Computed values

[optB88-vdW] Se4O9 (R-3): average volume per atom = 12.7 Å3/atom
[SevenNet-l3i5 (machine-learned potential)] Sc3YO8 (Cm): average volume per atom = 11.5 Å3/atom
[DFT (r2SCAN)] K2SrSnTe4 (I-42m), -1.5% uniaxial strain along [100]: average volume per atom = 36.8 Å3/atom
[DFT (r2SCAN)] InNbO2 (R-3m): average volume per atom = 14.4 Å3/atom
[GFN1-xTB (tight binding)] platinum disulphide (PtS2) (R-3m), ε_biax = -3.6% in the (0001) plane (remark: doubtful: it relaxed to a cell whose proportions differ from the given one's by over 8%): average volume per atom = 16.4 Å3/atom [expt.: unstrained PtS2 (P-3m1): volume = 18.26 Å³/atom (diffraction)]
[DFT (LDA)] hcp aluminium: average volume per atom = 16.0 Å3/atom [expt.: Al (Fm-3m): volume = 16.60 Å³/atom (diffraction)]
[DFT (LDA)] CoIrSi4 (R-3m): average volume per atom = 13.6 Å3/atom
[hybrid DFT (HSE06)] CuCo2Nb (P4/mmm) (remark: doubtful: a missing or small moment may come from starting with too little spin, or none): average volume per atom = 12.0 Å3/atom
[DFT (LDA)] HfCdN2 (I41/amd): average volume per atom = 12.3 Å3/atom
[DFT-PBEsol] In3BP3As (R3m): average volume per atom = 22.5 Å3/atom
[r²SCAN-L] PbBaCl4 (P4/mmm): average volume per atom = 30.3 Å3/atom
[DFT-PBEsol] MgCd3S4 (P3m1), +1.5% uniaxial strain along [0001]: average volume per atom = 24.3 Å3/atom
[hybrid DFT (HSE06)] Sn3InO (Pm-3m), -1% biaxial strain in the (001) plane: average volume per atom = 22.7 Å3/atom
[HISS] BiAgBa (P63/mmc): average volume per atom = 33.5 Å3/atom [expt.: volume = 32.17 Å³/atom (293 K, diffraction)]
[hybrid DFT (HSE06)] rock-salt indium(II) selenide (Fm-3m): average volume per atom = 25.1 Å3/atom
[BEEF-vdW] AgLa3N3 (P4/mmm): average volume per atom = 19.0 Å3/atom
[DFT-PBEsol] Pd2RbCs3Te3Se (P1): average volume per atom = 34.9 Å3/atom
[hybrid DFT (HSE06)] Ta3MoSi2 (Cmmm): average volume per atom = 15.8 Å3/atom
[DFT (r2SCAN)] SiSn (Fmmm), ε_biax = +1.6% in the (010) plane: average volume per atom = 29.0 Å3/atom
[DFT (r2SCAN)] Al4Ru3Fe (P4/mmm): average volume per atom = 13.2 Å3/atom
[DFT (LDA)] 1T-TaSe2 (P-3m1), +1% uniaxial strain along [1-100]: average volume per atom = 20.4 Å3/atom [expt.: unstrained TaSe2 (P63/mmc): volume = 21.58 Å³/atom (diffraction)]
[MACE-MPA-0+D3(BJ) (machine-learned potential)] MgSr2TeO6 (C2/m): average volume per atom = 12.6 Å3/atom
[bond-order (force field)] zinc-blende CdTe (F-43m): average volume per atom = 34.1 Å3/atom [expt.: volume = 34.01 Å³/atom (diffraction)]
[EAM (force field)] WTa5 (P-3m1), under an applied pressure of 16 GPa: average volume per atom = 16.5 Å3/atom